{"formula": "orthorhombic Ag₂GeS₃", "sg": "Cmc2₁, No. 36", "case": "biaxial ε∥ = +1.6%, (100) plane", "expt.": "unstrained Ag2GeS3 (Cmc21): smallest direct gap = 2.13 eV (powder, UV-vis diffuse reflectance)", "xc": "revTPSS", "calculated smallest direct gap [eV]": 0.885}
{"formula": "Cl", "sg": "Cmce", "case": "+2.25% uniaxial strain along [100], other dimensions held", "xc": "QSGW", "calculated smallest direct gap [eV]": 7.614}
{"formula": "tetragonal B₅PAs₂Sb₂", "sg": "I4̄m2, No. 119", "xc": "HSE06 hybrid DFT", "calculated smallest direct gap [eV]": 1.188, "hole conductivity effective mass (directional harmonic mean) [m_0]": 0.233}
{"formula": "triclinic C₁₄H₁₈Br₂N₂Pd", "sg": "P1̄, No. 2", "case": "under 6 GPa pressure", "xc": "B1WC", "calculated smallest direct gap [eV]": 3.865}
{"formula": "tetragonal ordered Ba₀.₂₅Sr₀.₇₅ZrO₃", "sg": "P4̄2m, No. 111", "case": "biaxial ε∥ = +1%, (001) plane", "xc": "PBE0", "calculated smallest direct gap [eV]": 5.822}
{"formula": "orthorhombic La₃TiO₄Cl₅", "sg": "Pnma, No. 62", "xc": "DD-r2SCANH+SOC", "calculated smallest direct gap [eV]": 5.940}
{"formula": "trigonal GeSi₅", "sg": "P3̄m1, No. 164", "case": "uniaxially strained by +1% along [0001]", "xc": "r2SCAN meta-GGA", "calculated smallest direct gap [eV]": 1.430}
{"formula": "trigonal ordered Ga₂.₅Al₀.₅BN₄", "sg": "P3m1, No. 156", "case": "under 3 GPa pressure", "xc": "HSE06 hybrid DFT", "calculated smallest direct gap [eV]": 3.982}
{"formula": "InAl3P4", "sg": "P3m1", "xc": "HSE06 hybrid DFT", "calculated smallest direct gap [eV]": 2.511}
{"formula": "tetragonal KMnSb", "sg": "P4/nmm, No. 129", "xc": "DFT-LDA", "calculated smallest direct gap [eV]": 0.525}
{"formula": "tetragonal KLiMoO₄", "sg": "I4̄, No. 82", "xc": "HSE03", "calculated smallest direct gap [eV]": 6.026}
{"formula": "hexagonal NaYbSe₂", "sg": "P6₃/mmc, No. 194", "xc": "LAK", "remark": "4f levels left out", "calculated smallest direct gap [eV]": 3.208}
{"formula": "hexagonal KZnP", "sg": "P6̄m2, No. 187", "case": "keeping the RbZnP lattice", "xc": "optB88-vdW", "calculated smallest direct gap [eV]": 0.688}
{"formula": "triclinic C₁₈H₁₀Cl₂O₂S₂", "sg": "P1̄, No. 2", "expt.": "optical gap = 2.08 eV (295 K, optical spectroscopy)", "xc": "HSE06+D3(BJ)", "calculated smallest direct gap [eV]": 2.049}
{"formula": "monoclinic C₄H₉PO₄S", "sg": "Pc, No. 7", "case": "uniaxially strained by +1% along [001]", "xc": "r2SCAN0", "calculated smallest direct gap [eV]": 6.420}
{"formula": "monoclinic C₂H₄P₄", "sg": "Cc, No. 9", "xc": "TPSSh", "calculated smallest direct gap [eV]": 1.967}